Simulation summary

r²SCAN run on Pt4Se3S in I-42m finished: electron effective mass = 0.75 m_e
GW (G0W0@HSE06) run on orthorhombic iron(III) niobate in Pnc2, on the lattice of ScNbO4 finished: theoretical band gap = 3.9 eV [experiment: unstrained FeNbO4 (alloy, Pbcn): band gap = 2.08 eV (photoelectrochemical spectral response)]